At the DFT-PBEsol level, rock-salt ScSb (Fm-3m) shows a formation energy per atom of -0.98 eV per atom. As measured, ScSb (Fm-3m) has a formation enthalpy of -224 kJ/mol (298 K, direct synthesis calorimetry). At the PET-OMAD-S (machine-learned potential) level, LuNi2 Laves phase (Fd-3m) (remark: without LO-TO splitting) shows a maximum zone-center phonon frequency (no LO-TO splitting) of 290 cm^-1. At the DFT-r2SCAN level, rock salt BaS shows a calculated band-gap energy of 2.44 eV. When BaS (Fm-3m) is measured, the band gap is 4.0 eV. At the PBEsol+D3(BJ) level, cubic K3Bi (Fm-3m, no. 225) (cell parameters taken from K3Sb) shows an electron effective mass m* of 0.06 m₀. At the GW (G₀W₀@PBE) level, cubic Sr4TeS3 (Pm-3m, no. 221) shows a calculated band-gap energy of 3.37 eV. At the HSE06@PBE level, tetragonal cadmium zinc oxide (CdZn2O3) (I-4m2, no. 119) shows a calculated band-gap energy of 1.73 eV. According to rev-vdW-DF2, tetragonal LiBGeO4 (I-4, no. 82) has a V/N of 10.2 Å^3/atom. When it is measured, the volume is 9.99 Å³/atom (diffraction). At the DFT-PBEsol level, tetragonal Ga2PN (P-4m2, no. 115) shows a transverse acoustic velocity vT in polycrystalline form of 3.655 km/s and a θD from elastic constants of 486.7 K. At the DFT-PBEsol level, cubic Li8Te3S (Pm-3m, no. 221) shows a ρ_calc of 3.195 g/cm^3, a mean nearest-neighbour (NN) spacing of 2.614 Å, an a-axis length of 6.253 Å, an average nearest-neighbor distance around S (CN = 8) of 2.566 Å and an average nearest-neighbor distance around Te (CN = 8) of 2.758 Å. At the DFT-PBEsol level, cubic magnesium silicide (Mg2Si) (Fm-3m, no. 225) (+3% [111] uniaxial strain, lateral dimensions fixed) shows a mean nearest-neighbour (NN) spacing of 2.750 Å, a distance from magnesium to the closest atom in its first coordination shell of 2.750 Å and a longest center-to-vertex distance in the Mg coordination polyhedron of 2.815 Å. According to DFT (LDA), tetragonal Ru2CuAl intermetallic (I-4m2, no. 119) has a DOS within ~0.2 eV of EF of 0.951 states/eV per atom and a mean carrier speed at the Fermi energy of 2.673 10⁵ m/s. According to DFT-PBEsol, rhombohedral ZnSiN2 (R3m, no. 160) has a min. optical phonon freq. at Γ (imag. as negative) of 163.4 cm^-1.